When LaGa2 (P6/mmm) is measured, the formation enthalpy is -208 kJ/mol (give or take 0.025, by direct synthesis calorimetry).
Q: What does r2SCAN give for LaGa2 (I41/amd)?
A: The enthalpy of formation is -0.80 eV per atom.